Calculated properties

Calculations on a neutral germanium vacancy (VGe) (next to 2 S and 1 Se) in a sheet of Ge2SSe (32 atoms per supercell) with GGA-PBEsol yield a work function of 5.05 eV.
As measured, NiSi (Pnma) has a work function of 4.84 eV (approximate value). Calculations on the (001) surface plane of orthorhombic nickel monosilicide [Pnma, orthorhombic] (thickness t = 13.8 Å) with GGA-PBE yield a work function of 4.52 eV.
With r²SCAN, we obtain for a substitutional molybdenum impurity at the niobium site (MoNb) in Nb2CP [P63/mmc, hexagonal] (1 of 16 replaced) a DOS within ~0.4 eV of E_F of 0.349 states/eV per atom.
Calculations on Mn2PdNi intermetallic [P4/mmm, tetragonal] with vdW-DF-C09 yield a DOS within ~0.2 eV of E_F of 0.608 states/eV per atom, a Fermi velocity averaged over the Fermi surface of 4.266 10⁵ m/s, a spin polarisation near the Fermi level of -47.32 % and a max. atomic spin moment m_s of 3.611 Bohr magnetons.
Calculations on neutral interstitial boron (B_i) in TiNi2AuZn2 intermetallic [P4mm, tetragonal] (relative to the pure elements, supercell of 24 atoms) with MACE-MPA-0 (machine-learned potential) yield a defect formation energy of 0.50 eV.
Calculations on In5Al2P7 (indium aluminum phosphide) [Cm, monoclinic] with GGA-PBEsol yield a lattice constant a of 7.053 Å, a b lattice parameter of 4.072 Å and a unit-cell parameter c of 23.41 Å.
With r²SCAN, we obtain for a neutral bismuth-on-antimony antisite defect (BiSb) in a sheet of Bi4Sb2Te9 (30 atoms per supercell) a CBM depth below vacuum of 4.32 eV.
Calculations on Ge substituting for Si (site 3 of 4) in CoNi3Si4 [Pm] (1 in 16) with GGA-PBE yield a DOS within ~0.4 eV of E_F of 0.291 states/eV per atom.
Calculations on a neutral Se-on-S antisite (next to 3 Zr) in ZrPtS2Se2 [P3m1] (24-atom cell) with rev-vdW-DF2 yield a DOS within ~0.4 eV of E_F of 0.145 states/eV per atom.
With vdW-DF-C09, we obtain for a neutral phosphorus vacancy (VP) (site 3 of 3) in TaNb3P4 (tantalum niobium phosphide) [C2, monoclinic] (relative to the pure elements, supercell of 32 atoms) (remark: doubtful: it includes the strain energy of another functional's geometry) a defect formation energy of 4.77 eV.
Calculations on Ti2AgCu [P4mm] with GGA-PBEsol yield an elastic modulus C13 of 118.2 GPa, an elastic modulus C33 of 181.9 GPa and an elastic modulus C44 of 92.55 GPa.
With GGA-PBEsol, we obtain for the (100) surface of Cd2ZnS2Se [I-4m2] (4.1 Å film) a surface energy σ of 0.34 J m-2.
Calculations on Al3Ge (aluminum germanide) [P63/mmc, hexagonal] with GGA-PBE yield an E_f of 0.11 eV per atom.
Calculations on H4MgCdO4 [C2/m, monoclinic] with PBE+D3(BJ) yield a mean clamped-ion dielectric constant of 3.110 and a direction-averaged n(0) of 1.764.
Calculations on the (100) surface plane of GaAlS3 (gallium aluminum sulfide) [C2/m, monoclinic] (thickness t = 7.6 Å) with revPBE yield a CBM depth below vacuum of 5.22 eV.
With GGA-PBE, we obtain for the (010) surface plane of Na2CdCl4 (sodium cadmium chloride) [Pbam, orthorhombic] (thickness t = 11.8 Å) a CBM depth below vacuum of 3.10 eV.
With r²SCAN, we obtain for the (110) surface plane of chalcopyrite silver thiogallate (thickness t = 10.0 Å) (remark: doubtful: it includes the strain energy of another functional's geometry) a surface energy σ of 0.44 J m-2.
With GGA-PBEsol, we obtain for Si substituting for Al in Ti4AlC2As [P-6m2] (1 in 4) a substitution energy of -0.51 eV.
With r²SCAN, we obtain for a substitutional phosphorus impurity at the oxygen site (PO) (1-fold site) in Zn4SnSiO8 [F-43m, cubic] (1 of 32 replaced) a net spin magnetisation per cell of 1 Bohr magnetons and a max. atomic spin moment m_s of 0.264 Bohr magnetons.
With GGA-PBE, we obtain for YPd2Sb2 (yttrium palladium antimonide) [P4/nmm, tetragonal] a DOS within ~0.2 eV of E_F of 0.514 states/eV per atom.
With GGA-PBE, we obtain for the (010) surface plane of InGa2N3 (indium gallium nitride) [Cm, monoclinic] (thickness t = 5.0 Å) a CBM depth below vacuum of 4.46 eV.
With HSE06, we obtain for the (11-20) surface plane of BAlP2 [R3m, rhombohedral] (thickness t = 5.3 Å) a CBM depth below vacuum of 3.73 eV.
When undoped SbI3 (R-3) is measured, the band gap is 2.3 eV. Calculations on Pb substituting for Sb in rhombohedral SbI3 [R-3] (1 in 8) with LDA yield a computed maximum gap around the Fermi energy of 2.010 eV and a computed occupied-unoccupied gap of 0.000 eV.
Calculations on a neutral hafnium-on-titanium antisite defect (HfTi) (next to 3 N and 3 O) in Hf3Ti3N4O6 [Amm2, orthorhombic] (48 atoms per supercell) with HSE06 yield a computed maximum gap around the Fermi energy of 3.237 eV and a computed occupied-unoccupied gap of 3.237 eV.
Experimentally, NaNbO3 (R3c) has a volume of 11.93 Å³/atom (84 K, diffraction). With PET-OMat-S (machine-learned potential), we obtain for NaNbO3 [R3c] a volume per atom of 12.6 Å³ per atom.
Calculations on Al substituting for Zn in Mg3Zn2O5 [R-3m] (1 in 8) with r²SCAN yield a computed maximum gap around the Fermi energy of 3.000 eV and a computed occupied-unoccupied gap of 0.000 eV.
Calculations on the (010) surface plane of TiNiGe2 (titanium nickel germanide) [Pmn21, orthorhombic] (thickness t = 11.5 Å) with r²SCAN yield a DOS within ~0.2 eV of E_F of 0.504 states/eV per atom.
With GGA-PBEsol, we obtain for the (11-20) surface plane of YAlO3 (yttrium orthoaluminate) [R-3c, rhombohedral] (thickness t = 10.5 Å) a surface energy σ of 1.44 J m-2.
As measured, the (111) surface of SrF2 (Fm-3m) has a surface energy of 0.356 J/m² (single crystal, (111) face, cleavage). Calculations on the (111) surface of cubic SrF2 [Fm-3m] (10.0 Å film) with WC (remark: doubtful: it includes the strain energy of another functional's geometry) yield a surface energy σ of 0.36 J m-2.
Experiment gives RhB (P63/mmc) a = 3.309, c = 4.224 Å (hexagonal). Calculations on RhB (rhodium monoboride) [P63/mmc, hexagonal] with GGA-PBEsol yield a lattice constant a of 3.369 Å, a unit-cell parameter c of 4.085 Å, a ρ of 9.406 g/cm³, a nearest-neighbor distance averaged over all atoms of 2.120 Å and a minimum interatomic distance of 2.043 Å.
With PBE0@PBE, we obtain for ZnCd2Ga2GeO8 [Cm, monoclinic] a computed band gap of 2.76 eV.
With HSE06@PBE, we obtain for a free-standing 2D crystal of ZrAsBr [P3m1, trigonal] (number of layers: 3) (remark: doubtful: differences from other cells or methods may come from unequal k-meshes, smearings or other settings) a computed E_g^dir of 1.051 eV.